BAs in P-6m2 by GFN1-xTB (tight binding) -> minimum optical phonon frequency ω_min at the Γ point (imaginary modes negative) -224.9 cm-1
MgZn3Te4 in Amm2, +1.5% biaxial strain in the (001) plane by PET-OMat-S (machine-learned potential) -> energy relative to the unstrained structure 2.060 meV/atom, half-trace of the in-plane stress tensor (compression negative) 0.711 GPa
C11b WSi2, (001) biaxial strain, ε = -3.6% by PBE -> calculated energy band gap 0.00 eV; vs measured: WSi2 (hexagonal, P6222): band gap = 0.4 eV (film, thermal gap from intrinsic region above 800 K, metastable phase, sheet resistivity vs temperature)
In3AlB2N6 in Cm, at 2.5 GPa by r2SCAN -> atomic volume 11.0 Å3/atom
m-LaNbO4, (001) biaxial strain, ε∥ = +3%, ε⊥ = 0 by HSE06@PBE -> calculated minimum vertical band gap 5.814 eV; vs measured: LaNbO4 (C2/c): optical gap = 4.35 eV (from a fit that allows for excitons, at an unstated temperature, by diffuse reflectance, on a powder)
RbNiRhF6 in Imma by PBE+U -> highest spin moment of any atom 1.830 μ_B
HfTa3O8 in Pmmm, -1.5% uniaxial strain along [010] by PBE -> average DOS within approximately ±0.4 eV of the Fermi level 0.403 states/eV per atom
Pb2ZrTiO6 in P4/mmm by HSE06 -> calculated energy band gap 2.85 eV
Ti4Al2CN in P-3m1, (0001) biaxial strain, ε = -1.5% by r2SCAN+rVV10 -> average DOS within approximately ±0.2 eV of the Fermi level 0.409 states/eV per atom
cubic perovskite BaTiO3, P = 4 GPa, Imma starting structure by PBEsol -> bulk elastic modulus 198 GPa; vs measured: BaTiO3 (cubic perovskite, Pm-3m) at ambient pressure: bulk modulus = 200 GPa
SnSi3 in P3m1, same cell size and shape as GeSi3 by PBEsol -> average DOS within approximately ±0.2 eV of the Fermi level 0.120 states/eV per atom
Ni4Hg3Sn3 in P2/m by LDA -> minimum optical phonon frequency ω_min at the Γ point (imaginary modes negative) 50.81 cm-1
ZrTi3O8 in P-4m2, +3% strain applied along the [001] axis by PBE -> atomic volume 12.5 Å3/atom
SrSnO3 in P4/mbm, (001) biaxial strain, ε = +0.8% by rigid-ion Morse (force field) -> atomic volume 13.5 Å3/atom; vs measured: unstrained SrSnO3 (Pnma): volume = 13.07 Å³/atom (diffraction)
W5Mo2 in Fmmm, (001) biaxial strain, ε = +1.5% by PET-OMat-S (machine-learned potential) -> energy relative to the unstrained structure 10.63 meV/atom, half-trace of the in-plane stress tensor (compression negative) 6.831 GPa
HfZrSe4 in P21/c by PBEsol -> volumetric mass density 6.640 g/cc, mean nearest-neighbor separation 2.617 Å, a 6.991 Å, unit-cell edge length b 6.627 Å, length of lattice vector c 6.989 Å, interaxial angle β in the conventional cell 115.2 deg